PBE run on SnHfGe₂O₈ [I-4, no. 82] finished: atomic volume = 11 Å³/atom
PBEsol run on Nb2TiWO8 [Cm], at 3 GPa finished: atomic volume = 12 Å³/atom
PBEsol run on α-Si₃N₄, -2% uniaxial strain parallel to [1-100] finished: atomic volume = 10 Å³/atom; vs experimental value: unstrained Si3N4 (P31c): volume = 10.49 Å³/atom (diffraction)
MACE-MPA-0 (machine-learned potential) run on Li₆S₂HI [C2, no. 5], biaxially strained by -1.5% in the (001) plane finished: atomic volume = 18 Å³/atom
PBEsol run on indium aluminum nitride (In₂AlN₃) [I-4m2, no. 119] finished: atomic volume = 14 Å³/atom
rev-vdW-DF2 run on Ti2WMoS8 [P3m1] finished: atomic volume = 18 Å³/atom
MACE-MPA-0 (machine-learned potential) run on hafnium chromium nitride (HfCrN) [Cmmm, no. 65] finished: atomic volume = 12 Å³/atom
LDA run on zirconium tantalum niobium nitride (ZrTaNbN₃) [C2/c, no. 15] finished: atomic volume = 11 Å³/atom